- Bi2Sn2Ni3 (space group C2/m), -1.5% biaxial strain in the (001) plane: PBEsol volume per atom 18.7 Å3/atom
- In3GaSe4 (space group P3m1), +2% biaxial strain in the (10-10) plane: PBE+D3(BJ) hole conductivity effective mass (directional harmonic mean) 0.129 m_e, E_strain 3.590 meV/atom, average in-plane stress (tensile positive) 0.983 GPa
- BeCo (space group Pm-3m): PBE density of states within about 0.2 eV of the Fermi energy 0.950 states/eV per atom, Fermi velocity averaged over the Fermi surface 3.465 10⁵ m/s, spin polarization near the Fermi level -53.97 %, highest spin magnetic moment among all atomic sites 0.397 μB
- WSSe, 2D slab: HSE06 theoretical minimum direct energy gap 2.379 eV
- TlY3P4 (space group Pm-3m): LDA density of states within about 0.2 eV of the Fermi energy 0.268 states/eV per atom
- BaSb2 (space group P21/m): PET-OMat-S (machine-learned potential) volume per atom 36.4 Å3/atom
- ordered GaSb0.5As0.5 (space group P-4m2): MACE-MPA-0 (machine-learned potential) volume per atom 26.7 Å3/atom
- NiCu4 (space group C2/m), +1% biaxial strain in the (100) plane: LDA cell parameter a 8.206 angstrom, lattice parameter b 2.501 angstrom, unit cell dimension c 6.126 angstrom, mass density 9.591 g/cm3, mean distance to the closest neighbouring atom 2.456 angstrom, minimum first-shell distance around Ni 2.450 angstrom
- ordered ZnS0.5Te0.5 (space group R3m): PBE volume per atom 24.7 Å3/atom
- Cs2NaLaCl6 (cesium sodium lanthanum chloride) (space group Fm-3m), on the lattice of Cs2NaInCl6: PBEsol lowest ω_opt(Γ) (< 0 if imaginary) -46.19 cm^-1, direction-averaged optical dielectric constant 3.012, long-wavelength index of refraction (isotropic average) 1.736, birefringence (n_e − n_o) 0.000
- CrAgSSe (space group R3m), at 6 GPa: SCAN highest spin magnetic moment among all atomic sites 2.971 μB
- TiZrHf2S8 (space group P2/m): r2SCAN+rVV10 Voigt–Reuss–Hill shear modulus 27.06 GPa, VRH Young's modulus 65.94 GPa, Hill-averaged Poisson ratio 0.218
- hcp zirconium, +2% uniaxial strain along [11-20]: r2SCAN volume per atom 23.7 Å3/atom; vs experiment: unstrained Zr (P63/mmc): volume 23.28 Å³/atom (diffraction)
- Sc2Ge2Te5 (space group P-3m1): LDA lowest ω_opt(Γ) (< 0 if imaginary) 38.66 cm^-1
- Mg2Cu (space group P6222), +2% uniaxial strain along [1-100], other dimensions held: r2SCAN density of states within about 0.4 eV of the Fermi energy 0.307 states/eV per atom, E_strain 1.951 meV/atom, uniaxial tensile stress (negative in compression) 1.900 GPa
- L12 FeNi3: PET-OMat-S (machine-learned potential) (remark: without LO-TO splitting) highest-frequency Γ mode without LO–TO splitting 278 cm^-1
- ordered Sn0.1Ge0.7Si0.2 (space group R3m): GFN1-xTB (tight binding) density of states within about 0.2 eV of the Fermi energy 0.054 states/eV per atom
- epsilon-iron monosilicide: r2SCAN (remark: doubtful) electron effective mass 3.42 m_e
- NiSrKO3 (space group Cmce): PBE+U cell parameter a 5.661 angstrom, lattice parameter b 11.19 angstrom, unit cell dimension c 12.27 angstrom
- Na2CO3 (soda ash) (space group C2/m), -0.75% biaxial strain in the (001) plane: r2SCAN lowest ω_opt(Γ) (< 0 if imaginary) -58.33 cm^-1, direction-averaged optical dielectric constant 2.277, long-wavelength index of refraction (isotropic average) 1.509; vs experiment: unstrained Na2CO3 (C2/m): refractive index 1.53
- PbCl2-type ytterbium dihydride: rSCAN volume per atom 10.9 Å3/atom; vs experiment: volume 11.84 Å³/atom (diffraction)
- gray antimony (Sb), +0.5% biaxial strain in the (0001) plane: RPBE (remark: doubtful: the k-mesh, or the interpolation on it, may be too coarse) density of states within about 0.2 eV of the Fermi energy 0.066 states/eV per atom
- SnSiO4 (space group C2/m): PBEsol relative energy E_rel (reference: Pmn21 ordering) -6.493 meV/atom, hole conductivity effective mass (directional harmonic mean) 1.508 m_e
- Ni2Pd2GeSi3 (space group Pm), -1% biaxial strain in the (001) plane: LAK theoretical bandgap energy 0.00 eV
- CaMnSi (space group P4/nmm), +1.5% uniaxial strain along [001]: PBE density of states within about 0.2 eV of the Fermi energy 0.708 states/eV per atom, spin polarization near the Fermi level -13.00 %, highest spin magnetic moment among all atomic sites 2.063 μB; vs experiment: unstrained CaMnSi (P4/nmm): ordered moment 3.27 μB (powder, for Mn, neutron diffraction)
- MoSSe, 2D slab, +2% biaxial strain in its plane: PBEsol E_strain 10.78 meV/atom, mean in-plane stress (σ_xx + σ_yy)/2 (negative in compression) 2.931 N/m
- AlB3N3P (space group Cm), -1% uniaxial strain along [001]: LDA volume per atom 8.3 Å3/atom
- Ni2PtTiSi8 (space group Cmmm): PBE (remark: doubtful: it includes the strain energy of another functional's geometry) formation enthalpy -0.26 eV atom⁻¹
- TiVO3 (space group Pm-3m), at 4 GPa: PBEsol+SOC total magnetic moment per atom 0.60 μB per atom
- Ge2CO6 (space group C222): r2SCAN+rVV10 formation enthalpy -1.38 eV atom⁻¹
- Pb3SiSe (space group P3m1): PBE (remark: without LO-TO splitting) highest-frequency Γ mode without LO–TO splitting 207 cm^-1
- GaSe, sheet: HSEsol VBM depth below vacuum 6.41 eV